Simulation summary

crystal & symmetry & case & theory & theoretical minimum vertical band gap [eV] & expt. \\
\hline
In$_{3}$BP$_{4}$ & P$\bar{4}$3m, no. 215 & at 2 GPa & HSE06@PBE & 1.758 & - \\
4H-SnSe$_{2}$ & - & - & GW (G₀W₀@PBE) & 1.300 & SnSe2 (CdI2 type, P-3m1): smallest direct gap = 1.62 eV (single crystal, 300 K, forbidden direct transitions, optical absorption edge) \\
monoclinic ZrO2 & P21/c & -1% uniaxial strain along [001] & HSE06@PBE & 5.666 & unstrained ZrO2 (monoclinic, P21/c): smallest direct gap = 5.3 eV (electron energy loss spectroscopy) \\
wurtzite BeTe & - & +0.75% biaxial strain in the (0001) plane & GLLB-SC & 3.902 & unstrained BeTe (zinc blende, F-43m): smallest direct gap = 4.1 eV (300 K, optical reflection) \\
GeSiO$_{4}$ & Pc, no. 7 & +0.5% uniaxial strain along [010] & DFT-PBE & 4.323 & - \\
rhombohedral Al4C3 & R-3m & +3% uniaxial strain along [0001] & DFT (LDA) & 1.975 & - \\
HfO2 & P42/nmc & -2% uniaxial strain along [001] & DFT-PBE & 4.572 & unstrained HfO2 (monoclinic, P21/c): smallest direct gap = 5.61 eV (powder, 300 K, diffuse reflectance) \\
Ba$_{2}$CuO$_{2}$Br & R$\bar{3}$m, no. 166 & - & PBE+U & 3.015 & - \\